{"formula": "MgGa₂N₂", "sg": "R3̄m", "xc": "DFT (r2SCAN)", "density [g/cm³]": 5.48, "energy relative to the most stable decomposition products [meV per atom]": -1, "cohesive energy [eV atom⁻¹]": 4.05}
{"formula": "Hf₂ZnN(041)", "sg": "Cmcm", "xc": "DFT (r2SCAN)", "vacuum work function [eV]": 4.0}
{"formula": "RhBi", "sg": "P4/nmm", "xc": "DFT (r2SCAN)", "V/N [Å³/atom]": 26, "observed": "RhBi (P63/mmc): volume 20.55 Å³/atom (diffraction)"}
{"formula": "Ca₆Ga₂As₂Se₅", "sg": "R3̄m", "case": "start: r²SCAN", "xc": "G₀W₀@r2SCAN", "minimum direct G0W0 band gap (r2SCAN starting point) [eV]": 1.37, "lowest direct bandgap relative to the fundamental bandgap (one-shot GW from r2SCAN) [eV]": 0.05}
{"formula": "SrCoAl₄", "sg": "Pmma", "xc": "DFT-PBEsol", "V/N [Å³/atom]": 18}
{"formula": "Sm₃Ni₄Si₄I", "sg": "I4̄m2", "xc": "r2SCAN, with faces that a learned potential relaxed and DFT didn't", "energy of formation of a 5 nm nanocrystal based on surface slabs optimised with an ML potential instead of DFT [eV atom⁻¹]": -0.736}
{"formula": "Ca₃AuSi₄", "sg": "P6̄", "xc": "DFT (r2SCAN)", "heat of formation [eV atom⁻¹]": -0.5}
{"formula": "Ti₇SnO₁₆(021)", "sg": "P2₁/m", "xc": "PET-MAD, on structures that it relaxed and DFT didn't", "remark": "on (021), O next to Sn, H to O and Sn", "H₂O dissociation barrier from the adsorbed state, with energies and relaxed structures from a machine-learned interatomic potential [eV]": 0.53, "H₂O dissociation TS energy from a machine-learning potential on structures it optimized [eV]": -0.41}
{"formula": "CuScNb₇TcO₂₁", "sg": "P1", "xc": "DFT (r2SCAN)", "density [g/cm³]": 5.75, "energy relative to the most stable decomposition products [meV per atom]": 100, "cohesive energy [eV atom⁻¹]": 6.50}
{"formula": "Mg₂CdS₃(101̄3)", "sg": "P3̄m1", "xc": "DFT (r2SCAN)", "E_surf [J/m^2]": 0.5}
{"formula": "LiAgBeGeS₄", "sg": "Pc", "case": "gallium substitutional on germanium (Ga(Ge))", "xc": "r2SCAN, against HSE06's band edges", "depth of the impurity acceptor level above the top of the valence band [eV]": 0.50, "deepest defect transition level, from the nearer of the VBM and CBM [eV]": 0.50}
{"formula": "Ti₃Al₇", "sg": "P4̄m2", "xc": "DFT (r2SCAN)", "density [g/cm³]": 3.53, "energy relative to the most stable decomposition products [meV per atom]": 6, "cohesive energy [eV atom⁻¹]": 4.37, "N(E_F) [per eV per atom]": 0.32}
{"formula": "B₉C₃N₈", "sg": "Pm", "xc": "DFT (r2SCAN)", "heat of formation [eV atom⁻¹]": -1.0}
{"formula": "NH₄Mo₅S₁₀·2NH₃", "sg": "Pm", "xc": "r2SCAN+rVV10", "bulk elastic modulus [GPa]": 31}
{"formula": "ordered ZnSe₀.₂₅S₀.₇₅", "sg": "P4̄3m", "xc": "G0W0 with spin-orbit coupling", "calculated band-gap energy [eV]": 3.3}
{"formula": "LuAu₃O₆", "sg": "C2/m", "xc": "DFT (r2SCAN)", "heat of formation [eV atom⁻¹]": -1.1}